formula, space group, case, theory, remark, theoretical band-gap energy [eV], experimental value
ReSTe, "F-43m, No. 216", -, PBE, doubtful: the gap is so narrow that the bands may be crossed or inverted, 0.1, -
ordered Hf0.75Zr0.25O2, "P-4m2, No. 115", P = 12 GPa, PBE0, -, 6.8, -
matlockite PbFCl, -, P = 6 GPa, AM05, -, 3.4, "PbFCl (P4/nmm) at ambient pressure: band gap = 5.2 eV (single crystal, reflection spectroscopy)"
LaAgOSe, P3m1, on the lattice of LaAgOTe, HSE06, -, 0.6, -
TaScSb2Cl2, "P2/m, No. 10", fixed ScTaBi2Cl2 cell, PBE+D3(BJ), -, 0.0, -
mercury(I) tellurite, "Pma2, No. 28", -, HSEsol, -, 2.8, -
ordered CdSe0.5Te0.5, "P-4m2, No. 115", (001) plane strained biaxially by -0.8%, AM05, -, 0.5, -
ScYN2, "P4/mmm, No. 123", -, PBE, doubtful: so small a gap may close between the k-points, 0.0, -
K2SnBr6, P21/c, -0.5% biaxial strain in the (001) plane, vdW-DF-C09, -, 1.7, -
Janus SnSSe, -, (0001) plane strained biaxially by +1%, HSE06, -, 1.3, "SnSSe (alloy, P-3m1): band gap = 1.59 eV (nanostructure, diffuse reflectance)"
SrYGaO4, I4mm, at 16 GPa, HSE06@PBE, "doubtful: the pseudopotential, basis or grid may have caused an error", 5.6, -
PbCd3S3Se, "P3m1, No. 156", fixed Cd3HgS3Se cell, PBEsol, -, 1.0, -
CrSi2-type tantalum digermanide, -, uniaxial strain ε = +1.5% along [0001], optB88-vdW, -, 0.0, "unstrained TaGe2 (C40, P6222): band gap = 0 eV (a metal, no gap)"
SnGe13, "Cm, No. 8", (010) plane strained biaxially by -2%, PBE0, -, 0.8, -
antifluorite Na2S, Fm-3m, -, RPBE, -, 2.7, -
hexagonal sodium antimonide, "P6_3/mmc, No. 194", uniaxial strain ε = +2% along [1-100], vdW-DF-cx, -, 0.4, "Na3Sb (hexagonal, P63/mmc): band gap = 1.1 eV (n-type photocathode)"